First-principles data

compound; space group; system; method; remark; result; measured
tetragonal Ni2Cu2Al; I4/mmm, No. 139; biaxially strained by +2% in the (001) plane, cell otherwise fixed; r2SCAN; -; "avg. NN distance r_NN 2.468 Å; min. Al–1NN distance 2.466 Å; distance from aluminum to the furthest atom in its first coordination sphere 2.466 Å"; -
monoclinic HgZn3Se2Te2; Pm, No. 6; -; HSE06; -; "mass density 6.101 g cm⁻³; avg. NN distance r_NN 2.538 Å; a 7.393 Å; b 4.271 Å; length of lattice vector c 7.414 Å; interaxial angle β in the conventional cell 109.7 deg"; -
VRh3; Pm-3m; -1.2% uniaxial strain along [001]; HISS; -; average volume per atom 13.0 A^3/atom; unstrained VRh3 (Pm-3m): volume 13.55 Å³/atom (diffraction)
Cu2ZnGeSeSTe2; Cm; -; LDA; -; mean density of states in a window of roughly ±0.2 eV centred on E_F 0.134 states/eV per atom; -
tetragonal CdHgZn2Te4; I-4, No. 82; -; HSE06; -; lowest zone-center optical phonon frequency (negative if imaginary) 36.62 cm^-1; -
trigonal Ga2AlPAs2; P3m1, No. 156; biaxially strained by +1.5% in the (0001) plane, cell otherwise fixed; evGW0@r²SCAN; -; calculated lowest direct bandgap 2.005 eV; -
BaAgP; P63/mmc; -; HSE06; -; calculated bandgap 0.77 eV; -
tetragonal Nb2NiSi2; P4/mbm, No. 127; -; HSE06; -; average volume per atom 14.2 A^3/atom; -
cubic Ni3PtN; Pm-3m, No. 221; -; HSE06; -; average volume per atom 10.6 A^3/atom; -
triclinic MgCdSn2P2As2; P1, No. 1; +3% uniaxial strain parallel to [100]; HSEsol; -; calculated bandgap 1.16 eV; -
KNa2Sb; R3m; -; SCAN; doubtful: it includes the strain energy of another functional's geometry; formation enthalpy -0.47 eV atom⁻¹; -
trigonal Ge6SSeTe4; P3m1, No. 156; (0001)-plane biaxial strain: -3%; r²SCAN+rVV10; -; "a 3.946 Å; length of lattice vector c 22.11 Å; mass density 5.886 g cm⁻³; avg. NN distance r_NN 2.694 Å; min. Te–1NN distance 2.748 Å; distance from tellurium to the furthest atom in its first coordination sphere 2.753 Å"; -
HgNi; Pm-3m; -1.5% biaxial strain in the (001) plane; PET-MAD-S 1.6 (machine-learned potential); -; lowest zone-center optical phonon frequency (negative if imaginary) 172.2 cm^-1; -
CuAu-ordered CuInS2; P-4m2; -; HSE06; -; calculated bandgap 1.17 eV; CuInS2 (chalcopyrite, I-42d): band gap 1.5 eV
tetragonal AlZrZn2; P4/mmm, No. 123; -; HSE06; -; "mean density of states in a window of roughly ±0.2 eV centred on E_F 0.413 states/eV per atom; avg. Fermi velocity v_F 6.254 10⁵ m/s"; -
ScAgAu; I4mm; -; r2SCAN; -; "mean density of states in a window of roughly ±0.2 eV centred on E_F 0.350 states/eV per atom; avg. Fermi velocity v_F 5.715 10⁵ m/s"; -
BaZnGeSi2; I-4m2; -; r²SCAN+SOC; -; mean density of states in a window of roughly ±0.2 eV centred on E_F 0.327 states/eV per atom; -
tetragonal Al2Se2Te; I41md, No. 109; -3% uniaxial strain parallel to [100]; HSE06; -; calculated bandgap 3.24 eV; -
orthorhombic Tl3IBr2; Immm, No. 71; -; HSE06; -; calculated lowest direct bandgap 2.725 eV; -
rhombohedral Mg4HgSTe4; R3m, No. 160; -; HSE12; -; calculated bandgap 1.74 eV; -
tetragonal Li2AlGaSe4; I-4, No. 82; -; r2SCAN; -; ε(0) 7.5; -
LiSb3O4F2; Amm2; -; r2SCAN; without LO-TO splitting; highest-frequency Γ mode without LO–TO splitting 670 cm^-1; -
tetragonal Zr5Ru3; P4/mmm, No. 123; -2.25% uniaxial strain parallel to [110]; PBEsol; without LO-TO splitting; highest-frequency Γ mode without LO–TO splitting 247 cm^-1; -
orthorhombic Zn5Se4Te; Imm2, No. 44; -; PBEsol; -; "hole effective mass (harmonic mean over directions) 0.234 mₑ; G_Hill 27.74 GPa; Hill-averaged Young's modulus 72.32 GPa; ν_VRH 0.304; polycrystalline longitudinal sound velocity 4.242 km s⁻¹; speed of sound (shear waves, polycrystal) 2.252 km s⁻¹"; -